First-principles data

With GW (G0W0 from PBE), we obtain for wurtzite GaSb [P63mc] (at 2 GPa) a calculated smallest direct gap of 0.628 eV. In the lab, GaSb (P63mc) shows a band gap of 0.84 eV (nanostructure, monochromated valence EELS onset).

With DFT (r2SCAN), we obtain for tetragonal InSb [#119] (with the lattice vectors of GaSb) a density of states within about 0.2 eV of the Fermi level of 0.328 states/eV per atom and a mean Fermi velocity of 13.55 10⁵ m/s.

Calculations on trigonal Si2CGe [#156] (under biaxial strain of +1% in the (0001) plane) with DFT-LDA yield a calculated band gap of 0.00 eV.

Calculations on defect chalcopyrite CdGa2Te4 (under biaxial strain of +2% in the (100) plane) with DFT (PBEsol) yield a hole mass (harmonic mean over directions) of 0.190 m_e, an energy relative to the unstrained cell of 3.357 meV/atom and a mean in-plane stress, positive in tension of 0.883 GPa.

With PBE+D4, we obtain for cubic RbCdF3 a static dielectric constant of 14.8.

Calculations on cubic Cd2Ta2O7 [#227] (under biaxial strain of +4.5% in the (110) plane) with DFT (PBEsol) (remark: doubtful) yield a hole mass (harmonic mean over directions) of 1.095 m_e.

With CHGNet 0.3.0 (machine-learned potential), we obtain for monoclinic ordered Ge0.5Si0.5O2 [#7] (under biaxial strain of -1.5% in the (001) plane) an energy relative to the unstrained cell of 1.273 meV/atom and a mean in-plane stress, positive in tension of -0.852 GPa.

Calculations on a sheet of VSnSe4 (+1% uniaxial strain along a shortest lattice vector) with DFT-LDA (remark: doubtful) yield a largest spin moment on one atom of 0.000 μB.

Calculations on rock-salt InN [#225] with PW91 yield a shear modulus (Hill average) of 94.80 GPa, a Young's modulus (Hill average) of 237.5 GPa, an elastic constant C11 of 249.9 GPa, an elastic constant C12 of 115.3 GPa and an elastic constant C44 of 119.2 GPa.

With DFT (PBEsol), we obtain for orthorhombic AlNbO4 [#60] a static dielectric constant of 67.8. When AlNbO4 (C2/m) is measured, the static permittivity is 12 (ceramic, microwave frequency).

Calculations on trigonal ordered Cd0.5Zn0.5S [#156] (P3m1 chemical order, 12% hetero-pairs) with SevenNet-0 (machine-learned potential) yield an energy relative to the P3m1 order with 25% unlike pairs of -0.325 meV/atom.

With AM05, we obtain for HfTi3 [P4/mmm] a density of states within about 0.2 eV of the Fermi level of 1.702 states/eV per atom.

With rigid-ion Morse (force field), we obtain for Ca2TiSnO6 [Pmm2] (remark: doubtful; without LO-TO splitting) a highest zone-center phonon frequency of 836 cm-1.

Calculations on monoclinic PaOBr3 [#12] (sheared by +1.2% between the [100] and [010] axes) with r2SCAN+D3(BJ) (remark: doubtful) yield a hole mass (harmonic mean over directions) of 2.178 m_e.

Calculations on orthorhombic LaVO3 [#74] (with the lattice vectors of YVO3) with DFT (PBE) yield a net magnetic moment of 0.39 μB/atom.

With DFT (PBEsol), we obtain for rhombohedral ordered Cd0.5Zn0.5O [#160] a density of 6.257 g/cm³, a mean distance to the nearest neighbour of 2.018 Å, a lattice constant a of 3.366 Å, a lattice constant c of 17.02 Å and a mean distance from the O site to its 4 nearest neighbours of 2.090 Å.

Calculations on trigonal Hf2Zr2SnS10 [#164] (under biaxial strain of -0.75% in the (0001) plane) with DFT (PBEsol) yield a mean electron effective mass of 0.51 m_e.

Calculations on a two-dimensional crystal of TiSe2 (in-plane εxx = εyy = -3%) with PET-MAD-S 1.6 (machine-learned potential) yield a lowest optical phonon at the zone centre (negative if imaginary) of 61.16 cm⁻¹.

With DFT (r2SCAN), we obtain for EuSrO2 [P4/mmm] a calculated band gap of 0.00 eV.

Calculations on hexagonal InC [#186] with DFT-LDA (remark: without LO-TO splitting) yield a highest zone-center phonon frequency of 583 cm-1.

With PW91, we obtain for antiperovskite Mn3InC a density of states within about 0.2 eV of the Fermi level of 1.102 states/eV per atom, a spin polarisation near the Fermi level of -45.80 % and a largest spin moment on one atom of 1.882 μB.

With DFT (PBE), we obtain for ZrTiO4 [Pmmn] (remark: doubtful: it includes the strain energy of another functional's geometry) a formation energy of -3.10 eV/atom. Experiment gives ZrTiO4 (Pbcn) a formation enthalpy of -2024.1 kJ/mol (298 K).

With DFT (PBEsol), we obtain for rhombohedral IrAgCd4In2 [#160] a density of states within about 0.2 eV of the Fermi level of 0.356 states/eV per atom.

Calculations on rhombohedral PbB2SnO6 [#148] with DFT (PBE) yield a mean electron effective mass of 0.52 m_e.